According to r2SCAN meta-GGA, LaAuS3 (#11) has a CBM effective mass of 0.58 mₑ.
According to r2SCAN meta-GGA, Li2AlBSe4 (#82) has a length of lattice vector a of 5.781 Å, a c lattice constant of 9.846 Å, a ρ_calc of 3.710 g/cm³ and a mean nearest-neighbor separation of 2.240 Å.
At the r2SCAN meta-GGA level, Cu2CoGeSe4 (I-42m) shows a length of lattice vector a of 5.541 Å, a c lattice constant of 11.10 Å, a ρ_calc of 5.598 g/cm³ and a mean nearest-neighbor separation of 2.393 Å. In experiments on Cu2CoGeSe4 (I-42m), the density is 5.55 g/cm³ (tetragonal, experimental density).
According to r2SCAN meta-GGA, TaVMoRu (#99) ((100) plane strained biaxially by +1.5%, remaining dimensions unchanged) (remark: without LO-TO splitting) has a highest Γ-point phonon frequency of 297 cm^-1.
At the DFT (PBEsol) level, In2ScAsS3 (#8) (remark: doubtful) shows a mean high-frequency relative permittivity of 6.890 and an orientationally averaged refractive index in the long-wavelength limit of 2.625.
At the DFT-LDA level, In3GaAs3Sb (#6) shows a volume of 28 Å^3/atom.
According to HSE06 hybrid DFT, NaBrF2 (#194) (uniaxial strain ∥ [0001]: -1.5%) has a calculated direct band gap of 3.277 eV.
At the PET-OMat-S (machine-learned potential) level, Ga2Al2AsSb3 (P3m1) shows a lowest zone-center optical phonon frequency (negative if imaginary) of 38.74 cm^-1, an average lattice thermal conductivity at 300 K of 16.55 W/(m·K), a lattice thermal conductivity κ⊥ (normal to c) at 300 K of 17.55 W/(m·K), a phonon thermal conductivity along the c-axis at 300 K of 14.56 W/(m·K) and an orientation-averaged phonon thermal conductivity at 300 K for isotopically pure material of 16.78 W/(m·K).
At the SevenNet-l3i5 (machine-learned potential) level, Cu4Ni (C2/m) shows a volume of 12 Å^3/atom.
At the r²SCAN+SOC level, AlAuOSe (#67) shows a calculated electronic band gap of 0.0 eV.
According to AM05, 3R-copper aluminum oxide (uniaxial strain ∥ [11-20]: -0.8%) has a volume of 10 Å^3/atom. Measurements on unstrained CuAlO2 (R-3m) find a volume of 10.04 Å³/atom (diffraction).
According to r2SCAN meta-GGA, In2AsN (#123) (external pressure of 2 GPa) has a lowest zone-center optical phonon frequency (negative if imaginary) of -178.5 cm^-1.